rVV10 run on CH₃N₃O₂Se (P-1) (remark: doubtful) finished: hole mass (harmonic mean over directions) = 3.723 m_e
r2SCAN0 run on Li2Ta2SeTe3 (P3m1), at 1 GPa finished: volume = 20.7 Å³ per atom
EAM (force field) run on MoNi3 (Pmmn), +2.4% biaxial strain in the (001) plane finished: volume = 12.1 Å³ per atom [experimental value: unstrained MoNi3 (Pmmn): volume 11.90 Å³/atom (diffraction)]
PET-OMat-S (machine-learned potential) run on Sc₂GeTe (I-42d) finished: elastic constant C44 = 4.91 GPa, Poisson's ratio (Hill average) = 0.446
r2SCAN+D3(BJ) run on 1T-vanadium(IV) selenide, at 1 gigapascals finished: computed band gap = 0.00 eV
r2SCAN meta-GGA run on zirconium triselenide, 2D form, in-plane εxx = εyy = +1.2% finished: electron affinity = 4.65 eV
r2SCAN meta-GGA run on Co₂Cu₃NiAl₆ (Pm) finished: shortest distance from Co to its first shell of neighbours = 2.435 Å, longest distance from Co to its first shell of neighbours = 2.493 Å
PET-OMat-S (machine-learned potential) run on copper(II) diphosphate (P2₁/c) finished: volume = 11.3 Å³ per atom [experimental value: Cu2P2O7 (C2/m): volume 10.91 Å³/atom (diffraction)]
PBEsol+SOC run on TlBi₂ (P6/mmm) finished: density of states within about 0.2 eV of the Fermi level = 0.484 states/eV per atom, mean Fermi velocity = 8.951 10⁵ m/s
DFT (PBEsol) run on Cs₂La₂Bi₂S (I4/mmm) finished: density of states within about 0.2 eV of the Fermi level = 0.517 states/eV per atom
DFT (PBEsol) run on Fe2Mn (C2/m), +3% uniaxial strain along [010] finished: longest distance from Mn to its first shell of neighbours = 2.491 Å, mean transverse strain = -0.971 %
PET-OMat-S (machine-learned potential) run on Fe3Pt4In (Pmmm) finished: lowest optical phonon at the zone centre (negative if imaginary) = 58.56 cm⁻¹
PET-MAD-S 1.6 (machine-learned potential) run on CaLaGeSn (Amm2) (remark: without LO-TO splitting) finished: top optical phonon = 183 cm⁻¹
DFT (PBEsol) run on PbB₂ZrO₆ (R-3) finished: static permittivity = 22.7
PET-OMAD-S (machine-learned potential) run on Ba2CuInO3S (P4/nmm), +4.5% shear strain between [110] and [001] (remark: doubtful: the cells may differ in a second way, such as a distortion that only some of them made, so their differences needn't come from the stated change) finished: energy relative to the unstrained cell = 4.706 meV/atom
r2SCAN+D3(BJ) run on C₂₀H₄₆N₂O₂Zn₂ (P-1) (remark: doubtful: the cell isn't fully relaxed) finished: hole mass (harmonic mean over directions) = 2.662 m_e
PBEsol+SOC run on EuHg (R-3m) finished: density of states within about 0.4 eV of the Fermi level = 3.011 states/eV per atom, largest spin moment on one atom = 6.594 μB, largest orbital moment on one atom, in size = 0.340 μB, energy relative to the CsCl type structure = 216.4 meV/atom
LAK run on NiSi (C2/c) (remark: doubtful: it includes the strain energy of another functional's geometry) finished: energy of formation = -0.16 eV per atom [experimental value: NiSi (Pnma): formation enthalpy -85.9 kJ/mol, or -0.445 eV/atom]
DFT-LDA run on SnGeO₂ (Pc) finished: computed band gap = 1.67 eV
DFT (PBEsol) run on SnGe₄Pb₇ (P3m1) finished: density of states within about 0.4 eV of the Fermi level = 0.537 states/eV per atom
PET-OMat-S (machine-learned potential) run on RuCu₃Al₅ (I-4m2), [100] axis strained uniaxially by +2.4% finished: volume = 15.8 Å³ per atom
HSE06+D3 run on CdSbO₂F (P2₁/m), [010] axis strained uniaxially by +2% finished: longest distance from O to its first shell of neighbours = 2.154 Å, mean transverse strain = -1.041 %
vdW-DF-C09 run on Y₂Ni₂Ga₃ (C2/m), +3% [010]/[001] shear strain finished: density of states within about 0.2 eV of the Fermi level = 0.709 states/eV per atom
MACE-MPA-0 (machine-learned potential) run on CaZnAsH (R-3m) finished: energy of formation = -0.70 eV per atom